cubic YSn$_3$ by optB88-vdW → avg. Fermi velocity v$_F$ 6.685 10⁵ m/s
monoclinic Ir$_2$PtCoSi$_4$ [Pm] by MACE-MPA-0 (machine-learned potential) → incompressibility 199 GPa
cubic ordered Cs$_{0.5}$Rb$_{0.5}$CdF$_3$ [Fm$\bar{3}$m], -1% uniaxial strain along [111] by PET-OMat-S (machine-learned potential) → total energy per atom referenced to zero strain 0.300 meV atom⁻¹, applied uniaxial stress (σ > 0 for tension) -0.511 GPa
Ba3Cr8Bi4 [P63mc] by DFT (PBE) → unit-cell edge length a 10.25 Å, c 8.149 Å
cubic LuTlNi$_6$O$_8$ [Pm$\bar{3}$] by PBE+U → unit-cell edge length a 5.658 Å
hexagonal TaMoS$_4$ [P$\bar{6}$m2], +3.6% biaxial strain in the (0001) plane by PBE+D3(BJ) → out-of-plane strain ε$_⊥$ for the (0001) orientation -0.807 %
Fe6PtNi5 [P4/mmm], +1.6% uniaxial strain along [110] by DFT (PBE) → average transverse strain -0.587 %
trigonal ordered Si$_{0.5}$Sn$_{0.5}$ [P3m1], -1.5% biaxial strain in the (0001) plane by HSE06 hybrid DFT → calculated E$_g$^dir 1.042 eV
trigonal ordered Bi$_2$PTe$_{2.5}$Se$_{0.5}$ [P3m1], +2% biaxial strain in the (10-10) plane by DFT (PBEsol) → volume 29.7 Å3/atom
LiNbO3-type MnTiO$_3$, +1.5% biaxial strain in the (0001) plane by DFT (PBE) → volume 11.0 Å3/atom [expt.: unstrained MnTiO3 (R-3): volume = 10.89 Å³/atom (diffraction)]
rhombohedral NaBiZr$_2$O$_6$ [R3], +1% biaxial strain in the (10-10) plane by r2SCAN meta-GGA → total energy per atom referenced to zero strain 1.699 meV atom⁻¹, ⟨σ$_∥$⟩ (tension positive) 1.954 GPa
NbWO4 [Cmmm], -2.4% biaxial strain in the (001) plane by PET-MAD-S 1.6 (machine-learned potential) → volume 11.1 Å3/atom
cubic KNaSbNbO$_6$ [F$\bar{4}$3m], -1.5% biaxial strain in the (110) plane by DFT (PBEsol) (remark: doubtful) → CBM effective mass 0.35 mₑ
tetragonal ordered Sn$_{0.125}$Si$_{0.375}$Ge$_{0.5}$ [P$\bar{4}$m2], -1.6% uniaxial strain along [001] by DFT (PBE) → average transverse strain 0.453 %
cubic Mn$_3$SnC [Pm$\bar{3}$m] by DFT (PBE) → net spin moment 0.63 μ_B/atom [expt.: saturation moment per atom = 0.42 μB (perovskite, ferromagnetic, per Mn atom)]
trigonal CeOTe [P3m1], +0.8% biaxial strain in the (11-20) plane by DFT (PBE) → net spin moment 0.02 μ_B/atom